DFT results

K2S (Fm-3m), at 1.5 GPa / DFT (PBEsol) (remark: without LO-TO splitting) / highest optical phonon frequency at Γ 191 cm⁻¹
rhombohedral LaAlO$_{3}$ / DFT (PBEsol) (remark: without LO-TO splitting) / highest optical phonon frequency at Γ 755 cm⁻¹
rhombohedral NaTlO$_{2}$ (R$\bar{3}$m), at 1.5 GPa / DFT (PBEsol) (remark: without LO-TO splitting) / highest optical phonon frequency at Γ 428 cm⁻¹
tetragonal HfSiC$_{2}$ (P$\bar{4}$m2) / r2SCAN meta-GGA (remark: without LO-TO splitting) / highest optical phonon frequency at Γ 772 cm⁻¹
half-Heusler HfPdSn (F$\bar{4}$3m) / DFT (PBEsol) (remark: without LO-TO splitting) / highest optical phonon frequency at Γ 193 cm⁻¹
Hf2Pd (I4/mmm), +1% biaxial strain in the (001) plane / revPBE (remark: without LO-TO splitting) / highest optical phonon frequency at Γ 164 cm⁻¹
2H-SiC (P6$_{3}$mc), at 3 GPa / DFT (PBEsol) (remark: without LO-TO splitting) / highest optical phonon frequency at Γ 839 cm⁻¹; vs lab value: SiC (3-layer polytype, F-43m) at ambient pressure: highest zone-centre phonon 795 cm⁻¹ (Raman)
tetragonal GaAl$_{2}$P$_{2}$Sb (I$\bar{4}$m2) / DFT (PBEsol) (remark: without LO-TO splitting) / highest optical phonon frequency at Γ 412 cm⁻¹
rhombohedral ScIn$_{2}$GaN$_{4}$ (R$\bar{3}$m) / DFT (PBEsol) (remark: without LO-TO splitting) / highest optical phonon frequency at Γ 609 cm⁻¹
ZrV2C3 (I4/mmm) / PET-OMat-S (machine-learned potential) (remark: without LO-TO splitting) / highest optical phonon frequency at Γ 703 cm⁻¹
erlichmanite (OsS$_{2}$) / DFT (PBEsol) (remark: without LO-TO splitting) / highest optical phonon frequency at Γ 467 cm⁻¹
trigonal SrMg$_{2}$Sb$_{2}$ (P$\bar{3}$m1), (0001)-plane biaxial strain: +2% / DFT (PBEsol) (remark: without LO-TO splitting) / highest optical phonon frequency at Γ 235 cm⁻¹
LaCdGe (P63mc) / DFT (PBEsol) (remark: without LO-TO splitting) / highest optical phonon frequency at Γ 214 cm⁻¹
fcc NbH$_{2}$, under uniaxial strain of -2.4% in the [001] direction / PET-OMat-S (machine-learned potential) (remark: without LO-TO splitting) / highest optical phonon frequency at Γ 1297 cm⁻¹
rhombohedral InBNSb (R3m) / DFT (PBEsol) (remark: without LO-TO splitting) / highest optical phonon frequency at Γ 903 cm⁻¹
antiperovskite Sr3NSb (Pm-3m) / DFT (PBEsol) (remark: without LO-TO splitting) / highest optical phonon frequency at Γ 239 cm⁻¹
rhombohedral InBNAs (R3m) / DFT (PBEsol) (remark: without LO-TO splitting) / highest optical phonon frequency at Γ 836 cm⁻¹
NiCu2Al (F-43m) / DFT (PBEsol) (remark: without LO-TO splitting) / highest optical phonon frequency at Γ 318 cm⁻¹
tetragonal Nb$_{4}$CN$_{3}$ (P4/mmm) / DFT (PBEsol) (remark: without LO-TO splitting) / highest optical phonon frequency at Γ 618 cm⁻¹
tetragonal Rb$_{3}$TaO$_{8}$ (I$\bar{4}$2m) / DFT (PBEsol) (remark: without LO-TO splitting) / highest optical phonon frequency at Γ 903 cm⁻¹; vs lab value: highest zone-centre phonon 831 cm⁻¹ (powder, room-temperature Raman)
tetragonal NbMo$_{2}$ (I4/mmm) / DFT (PBE) (remark: without LO-TO splitting) / highest optical phonon frequency at Γ 256 cm⁻¹
alpha-Ti, (0001)-plane biaxial strain: -0.8% / DFT (PBEsol) (remark: without LO-TO splitting) / highest optical phonon frequency at Γ 190 cm⁻¹
B2 RuAl (Pm$\bar{3}$m) / DFT-LDA (remark: without LO-TO splitting) / highest optical phonon frequency at Γ 327 cm⁻¹
hexagonal NbTiN$_{2}$ (P$\bar{6}$m2) / DFT (PBEsol) (remark: without LO-TO splitting) / highest optical phonon frequency at Γ 686 cm⁻¹